Computed values

Cu2CdSiSe4 (#82) by PET-MAD-S 1.6 (machine-learned potential) → elastic constant C44 32.33 GPa, Poisson's ratio (Hill average) 0.332, longitudinal speed of sound in a polycrystal 4.184 km/s, transverse speed of sound in a polycrystal 2.096 km/s, elastic Debye temperature 247.9 K
ZnCdSn2O6 (#146) by MACE-MPA-0 (machine-learned potential) → elastic constant C44 17.72 GPa, Poisson's ratio (Hill average) 0.374, longitudinal speed of sound in a polycrystal 5.127 km/s, transverse speed of sound in a polycrystal 2.302 km/s, elastic Debye temperature 331.7 K
body-centered cubic strontium by r2SCAN → elastic constant C44 9.75 GPa, Poisson's ratio (Hill average) 0.348; vs measured: Sr (fcc, Fm-3m): Poisson's ratio = 0.28 (polycrystal)
YSc4N5 (#166) by PET-MAD-S 1.6 (machine-learned potential) → elastic constant C44 155.7 GPa, Poisson's ratio (Hill average) 0.169, longitudinal speed of sound in a polycrystal 9.050 km/s, transverse speed of sound in a polycrystal 5.711 km/s, elastic Debye temperature 819.2 K
Ti3W3C2N4 (#156) by MACE-MPA-0 (machine-learned potential) → elastic constant C44 95.29 GPa, Poisson's ratio (Hill average) 0.367, longitudinal speed of sound in a polycrystal 5.969 km/s, transverse speed of sound in a polycrystal 2.737 km/s, elastic Debye temperature 426.8 K
CrTaNb2N4 (R-3m) by MACE-MPA-0 (machine-learned potential) → elastic constant C44 115.5 GPa
YSc2N3 (#164) by PBE (remark: doubtful) → elastic constant C44 135.2 GPa, Poisson's ratio (Hill average) 0.199, longitudinal speed of sound in a polycrystal 8.665 km/s, transverse speed of sound in a polycrystal 5.311 km/s, elastic Debye temperature 751.1 K
Hf2CO (R-3m) by SevenNet-l3i5 (machine-learned potential) → elastic constant C44 59.45 GPa, Poisson's ratio (Hill average) 0.334, longitudinal speed of sound in a polycrystal 4.833 km/s, transverse speed of sound in a polycrystal 2.412 km/s, elastic Debye temperature 347.2 K
Sn3SSe2 (#164) by PBE (remark: doubtful) → elastic constant C44 45.26 GPa, Poisson's ratio (Hill average) 0.242, longitudinal speed of sound in a polycrystal 4.063 km/s, transverse speed of sound in a polycrystal 2.371 km/s, elastic Debye temperature 260.5 K
Ru2RhAgAl4 (#166) by SevenNet-0 (machine-learned potential) → elastic constant C44 41.98 GPa, Poisson's ratio (Hill average) 0.389, longitudinal speed of sound in a polycrystal 5.483 km/s, transverse speed of sound in a polycrystal 2.336 km/s, elastic Debye temperature 325.7 K
SnGeSi14 (P-42m) by PET-OMat-S (machine-learned potential) → elastic constant C44 66.97 GPa
Mg3In2O5F2 (#139) by SevenNet-l3i5 (machine-learned potential) → elastic constant C44 9.41 GPa, Poisson's ratio (Hill average) 0.407
Ba2ScBiO6 (#123) by SevenNet-l3i5 (machine-learned potential) → elastic constant C44 63.79 GPa
Ca2Y2CSb2 (#187) by PET-MAD-S 1.6 (machine-learned potential) → elastic constant C44 33.87 GPa
CsCl-type AgCd by PBE → elastic constant C44 45.75 GPa
Be3MgS2Se2 (R3m) by PET-OMat-S (machine-learned potential) → elastic constant C44 22.12 GPa
GaAl2BSb4 (P3m1) by PET-MAD-S 1.6 (machine-learned potential) → elastic constant C44 28.73 GPa
ZrHf3N4 (#166) by SevenNet-l3i5 (machine-learned potential) → elastic constant C44 147.3 GPa, Poisson's ratio (Hill average) 0.296, longitudinal speed of sound in a polycrystal 5.915 km/s, transverse speed of sound in a polycrystal 3.184 km/s, elastic Debye temperature 464.4 K
In2AlN3 (#119) by MACE-MPA-0 (machine-learned potential) → elastic constant C44 85.01 GPa
Sr4Sb2O (#139), on the lattice of Sr4As2O by MACE-MPA-0 (machine-learned potential) → elastic constant C44 25.04 GPa, Poisson's ratio (Hill average) 0.278, longitudinal speed of sound in a polycrystal 4.623 km/s, transverse speed of sound in a polycrystal 2.563 km/s, elastic Debye temperature 280.3 K
ZrO2 (P42/nmc) by PET-OMat-S (machine-learned potential) → elastic constant C44 18.53 GPa, Poisson's ratio (Hill average) 0.345, longitudinal speed of sound in a polycrystal 6.465 km/s, transverse speed of sound in a polycrystal 3.145 km/s, elastic Debye temperature 465.3 K; vs measured: Poisson's ratio = 0.31 (tetragonal, TZP ceramic); ZrO2 (phase not stated): longitudinal speed of sound = 7020 m/s (ceramic, sample density 5.70 g/cm3), transverse speed of sound = 3660 m/s (ceramic, sample density 5.70 g/cm3)
NaAsSe2 (#166) by PET-OMat-S (machine-learned potential) → elastic constant C44 21.47 GPa, Poisson's ratio (Hill average) 0.252, longitudinal speed of sound in a polycrystal 3.979 km/s, transverse speed of sound in a polycrystal 2.292 km/s, elastic Debye temperature 263.8 K
ZrTiAs2 (#187), P-6m2 order with 9% unlike pairs by PET-OMat-S (machine-learned potential) → elastic constant C44 106.4 GPa, highest zone-centre vibration of the computed cell 283.9 cm⁻¹, energy relative to the P-6m2 order with 27% unlike pairs 5.736 meV/atom
indium arsenide (#186), on the lattice of InSb by PBE+D3(BJ) (remark: doubtful) → elastic constant C44 17.68 GPa, Poisson's ratio (Hill average) 0.072, longitudinal speed of sound in a polycrystal 3.084 km/s, transverse speed of sound in a polycrystal 2.094 km/s, elastic Debye temperature 207.7 K; vs measured: unstrained InAs (F-43m): Poisson's ratio = 0.282 (isotropic average of measured elastic constants), longitudinal speed of sound = 4.28 km/s, transverse speed of sound = 2.35 km/s; unstrained InAs (sphalerite, F-43m): Debye temperature = 262 K (0 K)